Calculated properties

Mo2Sb3 (C2/m) by r2SCAN+SOC (remark: doubtful: it includes the strain energy of another functional's geometry) → ΔH_f 0.02 eV/atom
PbSbO2I (P2_1/m) by MS0 → calculated smallest valence-to-conduction band gap at the same k-point 2.572 eV [observed: PbSbO2I (alloy, I4/mmm): band gap = 2.48 eV (UV/Vis diffuse reflectance)]
Zr3Nb3Au2 (R32) by MACE-MPA-0 (machine-learned potential) → transverse elastic wave velocity in the polycrystal 2.200 km s⁻¹, Debye characteristic temperature from elastic data 274.8 K
YPdGe2 (C2/m) by LDA → density of states within about 0.4 eV of the Fermi energy 0.351 states/eV per atom
Au7Ag5 (C2/m), Pb substituting for Ag (next to 5 Ag and 7 Au), 1 in 15 by r²SCAN → density of states within about 0.4 eV of the Fermi energy 0.262 states/eV per atom
Au3Ag (100) surface (I4/mmm), 6.1 Å film by PBEsol → density of states within about 0.2 eV of the Fermi energy 0.274 states/eV per atom
trigonal GST147 by HISS → calculated max. energy gap near E_F 0.646 eV, calculated energy separation between the highest filled and lowest empty states 0.646 eV [observed: GeSb4Te7 (amorphous): optical gap = 0.5 eV (film, optical transmission)]
TiV2C2 (Immm) by HSE06 (remark: doubtful: it includes the strain energy of another functional's geometry) → ΔH_f -0.80 eV/atom
caesium silver iron chloride double perovskite by PBEsol (remark: not the ground state) → net spin moment 0.47 μ_B/atom
Y3ScO (Pm-3m), neutral Sc interstitial, 35-atom cell, from the pure elements by HSE06 (remark: doubtful: it includes the strain energy of another functional's geometry) → formation energy E_f 3.28 eV
Hf2Pt3Pd (110) surface (P4mm), 7.2 Å film by r²SCAN → electron work function 4.44 eV
V4W3Mn (P4/mmm) by PET-OMat-S (machine-learned potential) → elastic stiffness coefficient c44 57.29 GPa, isotropic Poisson ratio (VRH) 0.360, polycrystalline longitudinal sound velocity 5.227 km s⁻¹, transverse elastic wave velocity in the polycrystal 2.445 km s⁻¹, Debye characteristic temperature from elastic data 339.8 K
Si2CN4 (Aea2), Pt substitutional on Si (Pt(Si)), 12.5% Pt by HSE06 (remark: doubtful: two programs disagree under PBEsol) → ΔV/V (per-atom volumes) -1.770 %
Na5MoNO4 (Cmcm), S substitutional on N (S(N)), 1 in 4 by LDA (remark: doubtful: differences from other cells or methods may come from unequal k-meshes, smearings or other settings) → largest local magnetic moment (spin contribution) 0.754 Bohr magnetons
K2B2Se7 (P-1), neutral Se interstitial, 44-atom cell, from the pure elements by HSE06 (remark: doubtful: it includes the strain energy of another functional's geometry) → formation energy E_f 1.15 eV
Ta2TiW3Mo10 (Pmmm) by HSE06 → density of states within about 0.4 eV of the Fermi energy 0.389 states/eV per atom